Calculated properties

Al3B5N8 [#6], under 1 GPa pressure; PBE+D3(BJ) (remark: doubtful); harmonic average of the effective mass of holes over crystal directions 1.142 m_0
ordered Sn0.0625Si0.25Ge0.6875 [#6], +2% equibiaxial strain in (010); PBEsol; strain energy 8.753 meV atom⁻¹; mean in-plane stress σ_∥ (positive = tensile) 2.939 GPa
HgZnSTe [#25], +1.6% equibiaxial strain in (001); Stillinger-Weber (force field); V/N 26.7 Å³/atom
Ba2CaTi3O9 [#123]; vdW-DF-C09; m_e* 0.57 m_0
SrGdCuO4 [#107]; MACE-MPA-0 (machine-learned potential); shear modulus (VRH average) 61.46 GPa; VRH Young's modulus 159.8 GPa; c11 216.4 GPa; c12 56.52 GPa; c13 112.1 GPa; c33 218.9 GPa
TaWCo3Cu [R3m], +0.5% biaxial strain in the (0001) plane; EAM (force field); strain energy 0.647 meV atom⁻¹; mean in-plane stress σ_∥ (positive = tensile) 1.629 GPa
L12 Pt3Sn [#221]; PET-MAD-S 1.6 (machine-learned potential); V/N 16.2 Å³/atom; vs expt.: volume 16.00 Å³/atom (diffraction)
Ni4SiGe3 [Pm], +3% biaxial strain in the (010) plane; PBEsol; DOS within ~0.2 eV of E_F 0.355 states/eV per atom